{"compound": "CoSrSi2", "space_group": "R-3m", "method": "r²SCAN", "modulus of rigidity [GPa]": 54.0, "Young modulus [GPa]": 135, "Poisson's ratio ν": 0.25, "mass per unit volume [g cm⁻³]": 4.50, "bulk modulus [GPa]": 86.6, "universal elastic anisotropy index": 1.3}
{"compound": "Sr6Bi2AsP", "space_group": "P21/c", "method": "r2SCAN+rVV10", "average atomic basin volume of strontium from Bader analysis [Å3]": 23.5, "average atomic basin volume of bismuth from Bader analysis [Å3]": 70.4, "average atomic basin volume of arsenic from Bader analysis [Å3]": 48.5, "average atomic basin volume of phosphorus from Bader analysis [Å3]": 45.3}
{"compound": "In3RhMgLa", "space_group": "Pmma", "method": "r²SCAN", "volume [Å^3/atom]": 23}
{"compound": "VTlCs2F6", "space_group": "R-3m", "method": "r2SCAN+U", "μ_0M_s [T]": 0.12}
{"compound": "Sn2PtNiLa", "space_group": "P2_1/m", "method": "r²SCAN", "real part of the dielectric function at 633 nm": -2.0, "ε″(633 nm)": 14}
{"compound": "YZn3", "space_group": "Pmmn", "method": "r²SCAN", "formation energy from the elements [eV atom⁻¹]": -0.4, "observed": "YZn3 (Pnma): formation enthalpy = -158.2 kJ/mol, or -0.4099 eV/atom (powder, 298 K, zinc vapour pressure by dew point)"}
{"compound": "Ti2Pt2GeSi", "space_group": "Pm", "method": "r²SCAN", "bandgap pressure coefficient α_P [meV/GPa]": 4.3, "computed change in band gap per unit volumetric strain [eV]": -0.74, "computed direct band gap deformation potential ∂E_g,dir/∂ln V [eV]": -0.80, "bulk modulus [GPa]": 173}
{"compound": "Sr3ScHf2As6", "space_group": "C2/m", "method": "r2SCAN+rVV10", "ε_2 at 0.5 eV excluding the intraband (Drude) term": 15, "ε_2 at 0.75 eV excluding the intraband (Drude) term": 10, "ε_2 at 1 eV excluding the intraband (Drude) term": 5.7, "ε_2 at 1.25 eV excluding the intraband (Drude) term": 12, "ε_2 at 1.5 eV excluding the intraband (Drude) term": 12, "ε_2 at 2 eV excluding the intraband (Drude) term": 12}
{"compound": "La4RhSe2S", "space_group": "P2/m", "method": "r2SCAN+rVV10", "unscreened Drude plasma frequency ħω_p [eV]": 2.54, "lowest unscreened intraband plasma energy over electric-field directions [eV]": 1.92, "energy of the lowest plasmon mode [eV]": 11.60, "total solar absorptance of an opaque surface [%]": 62, "visible transmittance T_vis at a film thickness of 10 nm [%]": 57, "width of the energy range where the principal components of Re ε differ in sign [eV]": 0.00}
{"compound": "MnAgZn6", "space_group": "P4/mmm", "method": "r²SCAN", "optical absorption per unit volume of a small spherical particle in water between 400 and 700 nm [μm²/μm³]": 13, "optical absorption per unit volume of a small spherical particle in water between 700 and 1350 nm [μm²/μm³]": 3.7}
{"compound": "In2KF8", "space_group": "C2/m", "method": "r2SCAN shifted to the HSE06 gap", "n_∞": 1.59, "optical dielectric constant": 2.53, "real part of the complex refractive index at 589 nm": 1.63, "long-wavelength birefringence": 0.233, "refractive-index anisotropy at 589 nm": 0.298, "Abbe no.": 16}
{"compound": "Au2P2Se6", "space_group": "C2/m", "method": "r2SCAN+rVV10", "optical absorption per unit volume of a small spherical particle in water between 400 and 700 nm [μm²/μm³]": 9.5, "optical absorption per unit volume of a small spherical particle in water between 700 and 1350 nm [μm²/μm³]": 7.1}
{"compound": "Na2NiSe2O6", "space_group": "P-3", "method": "r2SCAN+U", "conduction-band effective mass [mₑ]": 5.50}
{"compound": "Ca2Pd3ZnSn4", "space_group": "P-4m2", "method": "r²SCAN", "CIELAB lightness L*": 79, "a* (CIELAB colour)": 4, "b*": 18, "colour coordinate C* (CIELAB)": 18}
{"compound": "YHCl2", "space_group": "P6_3/mmc", "method": "r2SCAN+rVV10", "Y-site V_zz [×10²¹ V/m²]": 6.19, "EFG asymmetry (Y)": 0.00, "H-site V_zz [×10²¹ V/m²]": -0.56, "EFG asymmetry (H)": 0.00, "absolute value of the nuclear quadrupole coupling constant of hydrogen [MHz]": 0.039, "maximum hydrogen nuclear quadrupole resonance (NQR) frequency [MHz]": 0.029}
{"compound": "Y5As4Te", "space_group": "C2/m", "method": "r2SCAN+rVV10", "remark": "metallic, and in good metals electrons carry most of the heat", "B/G ratio": 1.46, "P-wave velocity V_P [km/s]": 5.19, "shear wave velocity [km/s]": 3.11, "mean sound speed [km/s]": 3.44, "Θ_D [K]": 349, "glass limit of κ_lat [W/(m·K)]": 0.74}